First-principles data

- MnFeZn2 [I4/mmm], at p = 3 GPa: vdW-DF atomic volume 13.2 A^3/atom
- SeO2 [P4_2/mbc]: rev-vdW-DF2 atomic volume 14.7 A^3/atom [lab value: volume 14.75 Å³/atom (286 K, diffraction)]
- C8H5NiS5 [P2_1], at p = 6 GPa: rVV10 atomic volume 11.3 A^3/atom [lab value: C8H5NiS5 (P21) at ambient pressure: volume 14.36 Å³/atom (293 K, diffraction)]
- CO2 phase III: r²SCAN+D3(BJ) atomic volume 13.9 A^3/atom [lab value: CO2 (Pa-3): volume 14.82 Å³/atom (150 K, diffraction)]
- ordered CdS0.5Se0.5 [R-3m]: SOGGA atomic volume 20.7 A^3/atom
- WO3 [Pbcn], at 8 GPa: hybrid DFT (HSE06) atomic volume 12.3 A^3/atom [lab value: WO3 (P21/c) at ambient pressure: volume 13.24 Å³/atom (diffraction)]
- VSnNbS6 [Cm]: rev-vdW-DF2 atomic volume 20.4 A^3/atom
- Pd2CuIn [P4/mmm]: DFT (PBEsol) atomic volume 15.0 A^3/atom
- CrSn2O6 [P42/mnm], -0.8% uniaxial strain along [110]: DFT (r2SCAN) atomic volume 11.2 A^3/atom
- SrPb2Te3 [P-3m1]: DFT (PBEsol) atomic volume 34.4 A^3/atom
- Fe5Sn [P4/mmm]: PET-OMat-S (machine-learned potential) atomic volume 13.0 A^3/atom
- TlBiCl6 [R-3m]: PET-OMat-S (machine-learned potential) atomic volume 35.5 A^3/atom
- FePt4Zn [P4/mmm]: PET-OMat-S (machine-learned potential) atomic volume 14.7 A^3/atom
- MgCu2SiS4 [Pmn2_1], +1.5% biaxial strain parallel to (100): DFT (r2SCAN) atomic volume 18.9 A^3/atom [lab value: unstrained MgCu2SiS4 (Pmn21): volume 18.83 Å³/atom (293 K, diffraction)]
- CsIF2 [P6_3/mmc]: BEEF-vdW atomic volume 36.0 A^3/atom
- LiYbCd [P-6m2], -1.5% axial strain in the [11-20] direction: DFT (PBEsol) atomic volume 23.9 A^3/atom
- La2AgPtGa4Al8 [I4/mmm]: r²SCAN+rVV10 atomic volume 19.0 A^3/atom
- NaAlCr2O8 [C2/m]: DFT (PBEsol) atomic volume 13.0 A^3/atom
- Ge7C [P-43m], +1.6% biaxial strain parallel to (111): GFN1-xTB (tight binding) atomic volume 21.7 A^3/atom
- LiCd2GaS4 [I-4]: DFT (PBEsol) atomic volume 22.0 A^3/atom
- KAlSe2 [I4/mcm]: optPBE-vdW atomic volume 26.8 A^3/atom
- Hg2SeTe [P3m1]: DFT (r2SCAN) atomic volume 32.7 A^3/atom
- CdMnAu2 [Fm-3m]: DFT (PBEsol) atomic volume 17.0 A^3/atom
- La2AlLuO6 [Pm], +2% axial strain in the [001] direction: DFT (PBEsol) atomic volume 16.4 A^3/atom
- W2MoSe6 [P-6m2], at p = 2 GPa: HSE06+D3 atomic volume 19.8 A^3/atom
- L21 Ni2FeAl: TM atomic volume 11.4 A^3/atom
- AgTlTe2 [I-42d]: PET-MAD-S 1.6 (machine-learned potential) atomic volume 35.1 A^3/atom [lab value: AgTlTe2 (I-4m2): volume 29.23 Å³/atom (diffraction)]
- S [Pm-3m]: HISS atomic volume 16.2 A^3/atom [lab value: S (Fddd): volume 25.76 Å³/atom (298 K, diffraction)]
- InSnP [I4mm]: DFT (PBEsol) atomic volume 22.2 A^3/atom
- PtW2Te3Se3 [R3]: rev-vdW-DF2 atomic volume 23.9 A^3/atom
- Fe5In [Cmmm]: MACE-MPA-0 (machine-learned potential) atomic volume 13.3 A^3/atom
- HfMn2Ni9 [I4/mmm], I4/mmm order with 56% unlike pairs: DFT (r2SCAN) atomic volume 11.7 A^3/atom